First-principles data

Crystal	Symmetry	Case	lab value	Functional	Remark	Result
theta-alumina	-	+1.6% uniaxial strain along [100]	unstrained Al2O3 (C2/m): volume 9.37 Å³/atom (diffraction)	PBEsol	-	average volume per atom 9 A^3/atom
Rb₃YI₆	R3̄	-	-	HSE06	-	lowest zone-center optical phonon frequency (negative if imaginary) 27.61 1/cm
PtCd₂	Fm3̄m	-	-	PET-OMAD-S (machine-learned potential)	-	average volume per atom 21 A^3/atom
TiZrC	P3m1	-	-	PET-OMAD-S (machine-learned potential)	-	average volume per atom 15 A^3/atom
Sc₄HfCd	P4/mmm	-	-	r2SCAN	-	average volume per atom 23 A^3/atom
Ni4ZnAs3	P-6m2	-	-	SCAN+rVV10	-	electronic density of states near the Fermi level (within about 0.2 eV) 0.582 states/eV per atom
GaN (gallium nitride)	-	+2.4% uniaxial strain along [1-100]	unstrained GaN (P63mc): highest zone-centre phonon 692 cm⁻¹ (300 K, inelastic x-ray scattering)	PBEsol	without LO-TO splitting	highest-frequency Γ mode without LO–TO splitting 670 1/cm
Li₅NBr₂	Immm	+2.25% shear strain between [010] and [100]	-	PBEsol	-	calculated band gap 2.2 eV